Calculated properties

DFT (r2SCAN) predicts that CuNi2H4P2O10 (P2_1/c, no. 14) has a calculated density of 3.77 g/cm3, a formation energy with respect to competing phases of 9 meV atom⁻¹ and a cohesive energy Ec of 4.62 eV per atom.
DFT (r2SCAN) predicts that Th6Ni5Bi4Sb4 (thorium nickel bismuth antimonide) (I-4, no. 82) has a formation energy from the elements of -0.88 eV per atom.
DFT (r2SCAN) gives Rb2PbO3 (rubidium lead oxide) (Cmc2_1, no. 36) a calculated density of 5.77 g/cm3, a formation energy with respect to competing phases of -57 meV atom⁻¹ and a cohesive energy Ec of 3.49 eV per atom. As measured, Rb2PbO3 (Pnma) has a density of 5.69 g/cm³ (directly measured, not X-ray density).
r2SCAN+U predicts that CaCoO3 (calcium cobalt oxide) (P2_1/c, no. 14) (remark: the magnetic order is undecided) has a highest magnetic moment on any atom of 2.38 μ_B, a magnetic polarization J of 0.65 T and a FM stabilisation energy against the most favourable competing order of 0.0 meV per magnetic atom.
DFT (r2SCAN) gives BaMnSb2 (Imm2) a V/N of 31.2 Å³ per atom. In experiments on BaMnSb2 (I4/mmm), the volume is 31.22 Å³/atom (diffraction).
DFT-PBE gives Fe(SO4)F (C2/c) a formation energy from the elements of -1.44 eV per atom.
hybrid DFT (HSE06) predicts that Ba2I2O3 (P-3m1, no. 164) has a calculated smallest valence-to-conduction band separation at the same k-point of 3.20 eV.
r2SCAN+rVV10 predicts that Mo2CF2 (P-3m1, no. 164) has a highest magnetic moment on any atom of 0.83 μ_B, a magnetic polarization J of 0.00 T and a FM stabilisation energy against the most favourable competing order of -66.3 meV per magnetic atom.